Compound & Symmetry & System & Method & Remark & Result & experiment \\
\hline
ZrB12 & Fm-3m & - & HSE06+D3 & - & elastic stiffness c33 477 GPa; elastic stiffness c44 284 GPa; elastic stiffness c66 284 GPa & C44 = 265 GPa (low-temperature measurement) \\
A15 Zr$_3$Au & Pm$\bar{3}$n, cubic & - & revTPSS & - & formation energy per atom -0.36 eV/atom & - \\
orthorhombic gadolinium ferrite & - & - & HSEsol & - & spin magnetic moment of Gd 6.86 μ_B; spin magnetic moment of Fe 3.94 μ_B & - \\
sodium trihydrogen selenite & P2$_1$/c, monoclinic & - & r²SCAN & - & formation energy per atom -1.08 eV/atom & formation enthalpy = -1316.6 kJ/mol (single crystal, 298.15 K, solution/reaction calorimetry) \\
AgAsSe$_2$ & R$\bar{3}$m, rhombohedral & at the r2SCAN geometry & LAK & - & calculated minimum direct band gap 1.11 eV & AgAsSe2 (rocksalt (B1), Fm-3m): band gap = 0.9 eV \\
defect chalcopyrite HgIn2Te4 & I-4 & - & revPBE+D3 & - & formation energy per atom -0.21 eV/atom & - \\
alpha-dimanganese silicate & - & - & BEEF-vdW & - & elastic stiffness c33 218 GPa; elastic stiffness c44 40.4 GPa; elastic stiffness c66 29.1 GPa & - \\
monazite europium orthophosphate & - & - & vdW-DF2 & - & formation energy per atom -2.88 eV/atom & formation enthalpy = -1870 kJ/mol, or -3.231 eV/atom (powder, 298 K, oxide melt solution calorimetry) \\
cubic dimagnesium germanide & - & at the r2SCAN geometry & r²SCANh & - & calculated VBM–CBM gap 0.77 eV & band gap = 0.74 eV (extrapolated to 0 K) \\
helvite (Be$_3$Mn$_4$Si$_3$O$_{12}$S) & - & - & PBE & - & atomic volume 12.5 Å3/atom & volume = 12.14 Å³/atom (diffraction) \\
potassium triborate & P2$_1$/c, monoclinic & - & r²SCAN & - & calculated VBM–CBM gap 5.89 eV & - \\
K3NaSn3Se8 & P4/nbm & - & r²SCAN & - & atomic volume 31.2 Å3/atom & - \\
orthorhombic germanium(II) sulfide & - & - & PBE0 & - & atomic volume 21.9 Å3/atom & volume = 20.48 Å³/atom (diffraction) \\
BaCrO4 & Pnma & - & rev-vdW-DF2 & - & a 9.090 Å; unit-cell parameter b 5.525 Å; c-axis lattice parameter 7.320 Å & a = 9.117, b = 5.526, c = 7.335 Å (powder X-ray diffraction at ambient conditions, on the paper's own axes) \\
A15 V$_3$Ir & - & - & vdW-DF2 & - & atomic volume 14.5 Å3/atom & volume = 13.70 Å³/atom (diffraction) \\
Fe3Al2Si4 & Cmcm & - & optB88-vdW & - & spin magnetic moment of Fe 0.00 μ_B & - \\
α-molybdic anhydride & - & - & BLYP & it relaxed far from the starting structure & calculated minimum direct band gap 2.76 eV & MoO3 (orthorhombic alpha-MoO3, Pnma): smallest direct gap = 3.2 eV (nanostructure, diffuse reflectance spectroscopy) \\
α-lithium iridate & C2/m, monoclinic & - & PBE & - & orientation-averaged shear modulus G 55.2 GPa; aggregate Young's modulus 143 GPa; ν$_{iso}$ 0.298; elastic stiffness c11 222 GPa; elastic stiffness c12 87.3 GPa; elastic stiffness c13 73.6 GPa & - \\
praseodymium lutetium selenide (PrLuSe$_3$) & Cmcm, orthorhombic & - & revPBE+D3 & - & a 3.989 Å; unit-cell parameter b 12.868 Å; c-axis lattice parameter 9.897 Å & a = 4.005, b = 12.996, c = 9.865 Å (single crystal, 193 K, single-crystal X-ray diffraction, on the paper's own axes) \\
lacunar spinel GaV$_4$Se$_8$ & F$\bar{4}$3m, cubic & - & BLYP & - & formation energy per atom -0.71 eV/atom & - \\
SrHI$_3$O$_9$ & P2$_1$/c, monoclinic & - & r²SCAN0 & - & formation energy per atom -0.83 eV/atom & - \\
ReB4 & P63/mmc & - & optB86b-vdW & - & atomic volume 8.1 Å3/atom & - \\
KEuPSe$_4$ & P2$_1$/m, monoclinic & - & r²SCAN0 & - & atomic volume 30.1 Å3/atom & volume = 29.30 Å³/atom (173 K, diffraction) \\
K$_2$Mn(SO$_4$)$_2$·2H$_2$O & P$\bar{1}$, triclinic & at the r2SCAN+U geometry & r²SCAN+U with independent particles and HSE06's gap, where absorption reaches 1 per μm & by direct transitions alone, 0.83 eV above the indirect gap & calculated optical band gap 6.73 eV & - \\
perovskite barium metastannate & - & - & r²SCANh & of the electrons alone, at long wavelengths & index of refraction 2.02; n$_{max}$ − n$_{min}$ 0.000 & refractive index = 2.07 \\
BeAl6O10 & P21/c & - & vdW-DF3-opt2 & - & formation energy per atom -3.22 eV/atom & BeAl6O10 (phase not stated): formation enthalpy = -5619.1 kJ/mol (298 K) \\
barium manganese phosphide (BaMn$_2$P$_2$) & I4/mmm, tetragonal & - & r²SCAN+D3 & - & orientation-averaged shear modulus G 38.7 GPa; aggregate Young's modulus 94.7 GPa; ν$_{iso}$ 0.223; elastic stiffness c11 129 GPa; elastic stiffness c12 16.2 GPa; elastic stiffness c13 32.7 GPa & - \\
hcp yttrium & P6$_3$/mmc, hexagonal & - & BLYP & - & longitudinal sound speed c$_l$ 4.04 km/s; speed of sound (shear) 2.34 km/s; Debye temperature (Θ$_D$) 239 K & longitudinal speed of sound = 4280 m/s, or 4.28 km/s (α), transverse speed of sound = 2420 m/s, or 2.42 km/s (α), Debye temperature = 218 K \\
cesium cerium cadmium selenide (CsCeCdSe$_3$) & Cmcm, orthorhombic & - & vdW-DF-cx & - & atomic volume 32.1 Å3/atom & volume = 32.91 Å³/atom (153 K, diffraction) \\
β-iron monoboride & Pnma, orthorhombic & - & BEEF-vdW & - & spin magnetic moment of Fe 1.65 μ_B & ordered moment = 1.1 μB (for Fe, 4 K, magnetisation) \\
yttrium iron garnet & Ia$\bar{3}$d, cubic & - & MS2 & - & formation energy per atom -2.29 eV/atom & formation enthalpy = -4980 kJ/mol, or -2.58 eV/atom (cubic garnet, powder, 298 K, oxide melt drop solution calorimetry) \\
cubic barium metatitanate & - & - & r²SCAN & - & a 3.994 Å & a = 3.996 Å (cubic perovskite) \\